{"compound": "TiBaO₃", "space_group": "Amm2, orthorhombic", "method": "MACE-MPA-0 (machine-learned potential)", "formation energy [eV per atom]": -3.23, "measured": "TiBaO3 (P4mm): formation enthalpy = -1647 kJ/mol (298 K)"}
{"compound": "NbKSe₂", "space_group": "P6₃/mmc, hexagonal", "method": "PBEsol", "volume [Å³ per atom]": 22.2, "measured": "volume = 22.34 Å³/atom (diffraction)"}
{"compound": "In2Al2N3Sb", "space_group": "R3m", "method": "r2SCAN", "density [g/cm³]": 5.603, "mean distance to the nearest neighbour [Å]": 2.079, "lattice constant a [Å]": 3.225, "lattice constant c [Å]": 44.17, "mean distance from the N site to its 4 nearest neighbours [Å]": 2.015}
{"compound": "LaIrCoO6", "space_group": "P312", "system": "at 2 GPa", "method": "HSE06", "magnetic moment [μB per atom]": 0.33}
{"compound": "Co₂BaSi", "space_group": "P6₃/mmc, hexagonal", "method": "rMS-RPBEl", "density of states within about 0.2 eV of the Fermi level [states/eV per atom]": 0.626, "spin polarisation near the Fermi level [%]": -4.54, "largest spin moment on one atom [μB]": 1.414}
{"compound": "ReLaRb₂N₄", "space_group": "I4̄, tetragonal", "system": "at 1 GPa", "method": "PBEsol", "volume [Å³ per atom]": 20.4}
{"compound": "stibnite Sb₂S₃", "system": "-0.75% biaxial strain parallel to (100)", "method": "HSE06+D3(BJ)", "theoretical band gap [eV]": 1.82, "measured": "unstrained Sb2S3 (antimonite, Pnma): band gap = 1.7 eV"}
{"compound": "HfZr6In", "space_group": "Amm2", "system": "-0.8% uniaxial strain along [001]", "method": "r2SCAN+SOC", "density of states within about 0.4 eV of the Fermi level [states/eV per atom]": 1.153}